Q: What does PBEsol+D3 give for Cs$_{2}$CdPbBr$_{6}$ (Fm$\bar{3}$m, No. 225)?
A: The calculated direct gap E$_{g}$,dir is 2.503 eV.

Task: estimate the WC result for MnSe (I$\bar{4}$m2, No. 119) (under biaxial strain of -3.6% in the (110) plane, other dimensions fixed).
Answer: highest spin magnetic moment among all atomic sites 3.764 Bohr magnetons, total energy per atom referenced to zero strain 23.19 meV atom⁻¹ and average in-plane stress (tensile positive) -4.377 GPa

Task: estimate the HSE06@PBE result for anatase HfO$_{2}$ ((001) plane strained biaxially by -1%).
Answer: calculated bandgap 6.43 eV
As measured, unstrained HfO2 (phase not stated) has a band gap of 5.78 eV.

Task: estimate the GGA-PBE result for SmCoSn$_{2}$ (Cmcm, No. 63).
Answer: average volume per atom 22.3 Å³/atom

Q: What does GGA-PBE give for fergusonite YNbO$_{4}$ (C2/c, No. 15) (-0.8% axial strain in the [100] direction)?
A: The calculated bandgap is 3.53 eV.
Experimentally, unstrained YNbO4 (monoclinic fergusonite, C2/c) has a band gap of 4.55 eV (powder, UV-vis diffuse reflectance).

Task: estimate the LDA result for HgO (P3$_{2}$21, No. 154).
Answer: calculated bandgap 1.15 eV
Experimentally, HgO (Pnma) has a band gap of 2.19 eV (photoconductivity).

Q: What does GGA-PBE give for Ru$_{2}$RhAl$_{3}$ (Pmmm, No. 47)?
A: The ΔE$_{f}$ is -0.81 eV atom⁻¹.

Task: estimate the r²SCAN result for CsNiO8Si3 (C2).
Answer: net magnetization 0.00 μ_B/atom

Task: estimate the GFN1-xTB (tight binding) result for SnSi$_{3}$ (P$\bar{4}$m2, No. 115) (+2.25% axial strain in the [110] direction) (remark: without LO-TO splitting).
Answer: highest Γ-point phonon frequency 450 cm-1

Task: estimate the SevenNet-l3i5 (machine-learned potential) result for Zr$_{6}$AlSb (C2/m, No. 12) ((001) plane strained biaxially by +1%).
Answer: total energy per atom referenced to zero strain 1.030 meV atom⁻¹ and average in-plane stress (tensile positive) 0.755 GPa

Q: What does PET-OMat-S (machine-learned potential) give for a sheet of GeBi$_{2}$Te$_{4}$ (+1% in-plane biaxial strain)?
A: The wavenumber of the lowest-lying optical phonon at the Brillouin zone centre (negative if imaginary) is 21.47 cm-1.

Task: estimate the r²SCAN+D3(BJ)-ATM+SOC result for In$_{3}$B$_{5}$N$_{8}$ (P3m1, No. 156).
Answer: D(E) averaged from about 0.4 eV below to about 0.4 eV above E$_{F}$ 0.238 states/eV per atom

Task: estimate the GGA-PBEsol result for Ga$_{2}$S$_{2}$Te (I4$_{1}$md, No. 109) (under an applied pressure of 1 GPa).
Answer: wavenumber of the lowest-lying optical phonon at the Brillouin zone centre (negative if imaginary) 48.93 cm-1

Q: What does GGA-PBE give for Pd$_{5}$AgSn$_{2}$ (Pmm2, No. 25) (under an applied pressure of 2.5 GPa)?
A: The length of lattice vector a is 4.680 Å, the lattice constant b is 5.861 Å, the cell length c is 4.819 Å, the crystallographic density D$_{x}$ is 11.02 g/cm3, the average nearest-neighbor distance is 2.795 Å and the Ag-site bond length averaged over the 12 nearest neighbours is 2.874 Å.

Task: estimate the r²SCAN result for Y3ScCu4 (Im-3m).
Answer: D(E) averaged from about 0.2 eV below to about 0.2 eV above E$_{F}$ 0.597 states/eV per atom

Task: estimate the GGA-PBEsol result for Fe$_{6}$CoPt$_{5}$ (P4/mmm, No. 123).
Answer: calculated bandgap 0.00 eV